Computed values

WGeO$_4$ (space group P4/mmm, tetragonal), at 3 gigapascals / r2SCAN meta-GGA / mean atomic volume: 9.5 A^3/atom
Ir$_3$Pt$_2$Ni intermetallic (space group C2/m, monoclinic) / HSE06 hybrid DFT / mean atomic volume: 13.9 A^3/atom
ordered Ga$_{2.5}$Al$_{0.5}$BN$_4$ (space group P3m1, trigonal), at 6 gigapascals / r2SCAN meta-GGA / mean atomic volume: 9.7 A^3/atom
sodium cyanide (NaCN) (space group R3m, rhombohedral) / GGA-PBEsol / mean atomic volume: 15.4 A^3/atom
disilicon hexabromide (SiBr$_3$) (space group R$\bar{3}$, rhombohedral) / PBEsol+D3 / mean atomic volume: 30.6 A^3/atom [experiment: SiBr3 (C2/m): volume = 33.76 Å³/atom (173 K, diffraction)]
lead(II) zirconate (PbZrO$_3$) (space group P4mm, tetragonal) / DFT-LDA / mean atomic volume: 14.1 A^3/atom [experiment: PbZrO3 (Pbam): volume = 14.25 Å³/atom (300 K, diffraction)]
Au$_4$Zn$_4$Ge (gold zinc germanide) (space group I4/mmm, tetragonal) / r2SCAN meta-GGA / mean atomic volume: 16.1 A^3/atom
CsAgCdS$_2$ (cesium silver cadmium sulfide) (space group P2/c, monoclinic) / r2SCAN meta-GGA / mean atomic volume: 28.7 A^3/atom